DFT results

## filled skutterudite CeRu₄Sb₁₂
PBE0 results
formation energy: -0.52 eV/atom

## scheelite gadolinium lithium fluoride
BLYP results
calculated band gap: 4.59 eV

## α-niobium subcarbide (space group Pnma, no. 62)
PBE0 results
volume: 13.8 Å³/atom

## AlB2-type chromium diboride (space group P6/mmm, no. 191)
MS2 results
spin moment of Cr: 1.52 μB
lab value: ordered moment = 0.5 μB (hexagonal C32 (AlB2-type), single crystal, for Cr, neutron scattering)

## Eu₂Ge₂OS₆Zn (space group P4̄2₁m, no. 113)
HSE06+D3 results
lattice constant a: 9.292 Å
lattice constant c: 6.083 Å
lab value: a = 9.397, c = 6.159 Å (powder XRD)

## cubic perovskite thallium manganese chloride
LAK results
formation energy: -1.66 eV/atom

## rocksalt lanthanum monosulfide
MS2 results
elastic constant C33: 210 GPa
elastic constant C44: 22.6 GPa
elastic constant C66: 22.6 GPa

## B1 silver monofluoride
PBE0 results
remark: without LO-TO splitting
highest zone-center phonon frequency: 161 cm-1
lab value: zone-centre TO phonon = 5.1 THz (NaCl structure)